Simulation summary

hybrid DFT (HSE06) gives YRu3AlAs (P-6m2) a volume of 16.5 Å³ per atom. SCAN+rVV10 gives Mo2RhPt (Cmmm) a volume of 14.5 Å³ per atom. hybrid DFT (HSE06) predicts that TlCuTiSe3 (P21/m) has a volume of 23.2 Å³ per atom. PET-OMat-S+D3(BJ) (machine-learned potential) gives rhombohedral lanthanum oxyfluoride a volume of 15.8 Å³ per atom. Measurements on it find a volume of 15.96 Å³/atom (diffraction). DFT-PBEsol gives Ta3NbO6 (P-1) (uniaxial [100] strain of +2.4%) a volume of 13.6 Å³ per atom. SevenNet-0 (machine-learned potential) gives TiFeCoSi (P4_2/mmc) a volume of 11.6 Å³ per atom. hybrid DFT (HSE06) gives Mg2CdZnTe4 (I-42m) (biaxially strained by -1% in the (001) plane) a volume of 32.6 Å³ per atom. PET-OMAD-S (machine-learned potential) gives Ca2Ni2O5 (P4/mmm) (biaxially strained by +1.2% in the (110) plane) a volume of 11.1 Å³ per atom. DFT (r2SCAN) predicts that CdGaPTe (R3m) has a volume of 26.8 Å³ per atom. HISS gives La6Mn2InGaS14 (P3) (spins alternating (0001) planes) a volume of 23.4 Å³ per atom. hybrid DFT (HSE06) predicts that Mg3Cd2HgTe6 (Cm) has a volume of 34.5 Å³ per atom. DFT (r2SCAN) predicts that Nb6Cr5Ni (Immm) (uniaxial [001] strain of -3.6%) has a volume of 14.5 Å³ per atom. PET-OMat-S (machine-learned potential) gives Co2CuSi2 (R3m) a volume of 11.2 Å³ per atom. TM predicts that W8Al (Immm) has a volume of 15.7 Å³ per atom. rVV10 predicts that FeSi2C6P6 (P-31m) has a volume of 18.6 Å³ per atom. DFT-PBEsol predicts that La4AlSiNO8 (P2_1/c) has a volume of 15.4 Å³ per atom. SevenNet-0 (machine-learned potential) predicts that YCo2Zn (Pmma) has a volume of 16.0 Å³ per atom. MACE-MPA-0 (machine-learned potential) predicts that VPdS2 (P-6m2) has a volume of 16.3 Å³ per atom. OFR2 predicts that Rh2Co3 (I4/mmm) has a volume of 11.8 Å³ per atom. EAM (force field) predicts that CoPt2Ni5 (I4/mmm) has a volume of 11.7 Å³ per atom. SevenNet-0 (machine-learned potential) gives Y3Zn2Ga (P-3m1) (biaxially strained by +2.4% in the (0001) plane) a volume of 23.5 Å³ per atom. MACE-MPA-0 (machine-learned potential) gives La2SmAg (I4/mmm) (remark: not the ground state) a volume of 31.4 Å³ per atom. DFT-PBEsol predicts that Zn2Hg2SSe3 (P3m1) (biaxially strained by +0.8% in the (0001) plane) has a volume of 24.9 Å³ per atom. DFT-PBEsol predicts that TiNbSn2As2 (P4mm) has a volume of 19.4 Å³ per atom. DFT (r2SCAN) gives Pb3HgTe4 (R-3m) a volume of 33.1 Å³ per atom. hybrid DFT (HSE06) predicts that scheelite-type barium tungstate has a volume of 17.0 Å³ per atom. N12 gives Ag2HgGeSe4 (Pmn2_1) (biaxially strained by -1% in the (001) plane) a volume of 26.0 Å³ per atom. SevenNet-0 (machine-learned potential) gives AuAlSnSe4 (C2) (C2 order) a volume of 27.1 Å³ per atom. CHGNet 0.3.0 (machine-learned potential) predicts that ZrTa4Mo (Amm2) (-3% biaxial strain in the (010) plane) has a volume of 18.4 Å³ per atom. DFT (LDA) predicts that NaNCO (R3m) has a volume of 12.9 Å³ per atom. As measured, NaNCO (R3m) has a volume of 13.93 Å³/atom (diffraction). DFT (r2SCAN) predicts that Cr2Ru (Fd-3m) (at 1.5 GPa) has a volume of 12.0 Å³ per atom. PET-OMat-S (machine-learned potential) gives Mo2W2PdPt7 (Pmm2) (+0.75% biaxial strain in the (001) plane) a volume of 15.5 Å³ per atom.